First-principles data

Au<sub>2</sub>HgPb in P-6m2, #187, at 0.5 GPa by DFT (LDA) -> lattice constant a 4.355 Å, density 14.67 g/cm³, mean distance to the nearest neighbour 2.797 Å, mean distance from the Pb site to its 6 nearest neighbours 2.889 Å
NaScZr<sub>2</sub>O<sub>6</sub> in P4/mmm, #123 by MACE-MPA-0 (machine-learned potential) (remark: without LO-TO splitting) -> top optical phonon 826 cm-1
wurtzite InN in P63mc, +1.5% uniaxial strain along [0001] by DFT-HSE06 -> computed smallest direct gap 0.309 eV; vs expt.: unstrained InN (P63mc): band gap = 0.7 eV (photoluminescence)
Ga<sub>4</sub>Al<sub>2</sub>P<sub>3</sub>Sb<sub>3</sub> in Pm, #6 by DFT-PBE (remark: doubtful: it includes the strain energy of another functional's geometry) -> energy of formation -0.24 eV/atom
YZn in R-3m, #166 by DFT (LDA) -> computed band gap 0.00 eV; vs expt.: YZn (Pm-3m): band gap = 0 eV (a metal, no gap)
α-Ga2O3 in R-3c by HSE06@PBE -> computed band gap 4.40 eV; vs expt.: band gap = 5.1 eV (α, corundum)
Hf<sub>4</sub>SSe<sub>5</sub>Te<sub>2</sub> in P3m1, #156 by DFT-PBE (remark: doubtful: it includes the strain energy of another functional's geometry) -> energy of formation -1.28 eV/atom
ScAuSi in P-6m2, #187, -1% biaxial strain in the (0001) plane by DFT-r2SCAN -> strain normal to the (0001) plane 0.784 %
A-Gd<sub>2</sub>O<sub>3</sub>, +2.4% uniaxial strain along [0001], other dimensions held by DFT-r2SCAN -> largest spin moment on one atom 6.754 μB
Rb<sub>3</sub>K<sub>3</sub>Ag<sub>2</sub>O<sub>2</sub> in P4mm, #99 by PBE+D4 -> lowest optical phonon at the zone centre (negative if imaginary) 32.75 cm⁻¹
PbAl2HfO6 in P4/mmm by WC (remark: doubtful: it includes the strain energy of another functional's geometry) -> energy of formation -2.55 eV/atom
Pd<sub>6</sub>AlBBi in P-6, #174 by DFT (LDA) (remark: doubtful: it includes the strain energy of another functional's geometry) -> energy of formation -0.39 eV/atom
KBiHf2O6 in Amm2, started as Cm by DFT-PBEsol -> volume 13.9 Å³/atom
In<sub>4</sub>SbP<sub>3</sub> in P-43m, #215, +0.8% biaxial strain in the (001) plane by PET-OMat-S (machine-learned potential) -> lowest optical phonon at the zone centre (negative if imaginary) 56.07 cm⁻¹
Sc<sub>2</sub>Cd<sub>2</sub>CP<sub>2</sub> in P-6m2, #187 by rVV10 -> density of states at the Fermi level 0.094 states/eV per atom
Au<sub>3</sub>NbS<sub>2</sub>Te<sub>2</sub> in Cmm2, #35 by PET-OMat-S (machine-learned potential) (remark: doubtful: it relaxed to a cell whose proportions differ from the given one's by over 8%; without LO-TO splitting) -> top optical phonon 364 cm-1